Mo2Cr3Fe (R-3m), at 8 GPa by DFT-LDA -> average volume per atom 11.8 Å³/atom
hexagonal LiLa$_{2}$C$_{3}$O$_{9}$F (P$\bar{6}$m2) by DFT (PBEsol) -> average volume per atom 11.6 Å³/atom
monoclinic Pb$_{2}$SnSeTe$_{2}$ (Cm) by PET-OMat-S (machine-learned potential) -> average volume per atom 32.9 Å³/atom
SnGe4C7 (P3m1) by GFN1-xTB (tight binding) -> average volume per atom 11.3 Å³/atom
Ti6NbMoC4 (R3m) by r2SCAN meta-GGA -> average volume per atom 13.1 Å³/atom
SnGeSe3 (R-3) by DFT (PBEsol) -> average volume per atom 24.4 Å³/atom
Lu2N (P-3m1) by SevenNet-l3i5 (machine-learned potential) -> average volume per atom 18.7 Å³/atom
orthorhombic WRu$_{4}$Al$_{3}$ (Pmmm) by r2SCAN meta-GGA -> average volume per atom 13.7 Å³/atom
orthorhombic MgZn$_{2}$Se$_{2}$Te (Imm2) by r2SCAN meta-GGA -> average volume per atom 25.9 Å³/atom
Ni8Sn (I4/mmm), +3% biaxial strain in the (001) plane by SevenNet-l3i5 (machine-learned potential) -> average volume per atom 12.0 Å³/atom
SiGe (P-3m1) by LAK -> average volume per atom 22.1 Å³/atom
SnGe3O6 (R3) by optB88-vdW -> average volume per atom 14.7 Å³/atom
Ba2ZnAu (P3m1) by rSCAN -> average volume per atom 41.9 Å³/atom
rhombohedral Y$_{2}$Pt$_{3}$Zn (R$\bar{3}$m) by AM05 -> average volume per atom 17.9 Å³/atom
monoclinic ordered Cd$_{0.2}$Hg$_{0.8}$Se$_{0.4}$S$_{0.2}$Te$_{0.4}$ (Cm) by HSE06 hybrid DFT -> average volume per atom 30.9 Å³/atom
L12 TiCo3 (Pm-3m), -2.4% biaxial strain in the (110) plane by MS-B86bl (remark: doubtful) -> average volume per atom 11.2 Å³/atom [lab value: unstrained TiCo3 (Pm-3m): volume = 11.38 Å³/atom (diffraction)]
B2 RuAl (Pm-3m), -1.5% biaxial strain in the (110) plane by HSE06 hybrid DFT -> average volume per atom 12.9 Å³/atom [lab value: unstrained RuAl (Pm-3m): volume = 13.39 Å³/atom (diffraction)]
half-Heusler YPdSb (F$\bar{4}$3m) by SevenNet-l3i5 (machine-learned potential) -> average volume per atom 24.1 Å³/atom
tetragonal HfWSn (I4/mmm) by HSE06 hybrid DFT -> average volume per atom 20.1 Å³/atom
HfNbSn (I4/mmm) by N12 -> average volume per atom 20.3 Å³/atom
rhombohedral ordered In$_{0.6}$Al$_{0.4}$As$_{0.2}$Sb$_{0.8}$ (R3m) by AM05 -> average volume per atom 31.4 Å³/atom
tetragonal Au$_{2}$SnCuIn$_{2}$ (P$\bar{4}$m2) by SevenNet-l3i5 (machine-learned potential) -> average volume per atom 23.1 Å³/atom
MnP-type WP (Pnma) by r²SCAN+SOC -> average volume per atom 14.5 Å³/atom [lab value: volume = 14.39 Å³/atom (diffraction)]
rhombohedral Ga$_{5}$N$_{3}$As$_{2}$ (R3m), P = 2.5 GPa by r²SCAN+D4 -> average volume per atom 15.0 Å³/atom
Sr2WO5 (C2/c), -2.4% biaxial strain in the (001) plane by DFT (PBEsol) -> average volume per atom 14.0 Å³/atom
cubic LaO (Fm$\bar{3}$m) by PET-OMAD-S (machine-learned potential) -> average volume per atom 16.9 Å³/atom
rutile-type RuO$_{2}$ by r2SCAN meta-GGA -> average volume per atom 10.4 Å³/atom [lab value: volume = 10.46 Å³/atom (diffraction)]
rhombohedral BaSiF$_{6}$ (R$\bar{3}$m), +1% [0001] uniaxial strain by HSE06 hybrid DFT -> average volume per atom 13.4 Å³/atom [lab value: unstrained BaSiF6 (R-3m): volume = 13.08 Å³/atom (diffraction)]
wurtzite GaP by PET-MAD-S 1.6 (machine-learned potential) -> average volume per atom 20.2 Å³/atom [lab value: GaP (F-43m): volume = 20.24 Å³/atom (diffraction)]
orthorhombic HgSiSe (Pmn2$_{1}$) by DFT-LDA -> average volume per atom 21.3 Å³/atom
As2Se3 (P-3m1), at 4 GPa by r²SCAN+D3(BJ) -> average volume per atom 21.5 Å³/atom [lab value: As2Se3 (P21/c) at ambient pressure: volume = 25.62 Å³/atom (diffraction)]
CrB-type ScSi, P = 7.5 GPa by HSEsol -> average volume per atom 16.6 Å³/atom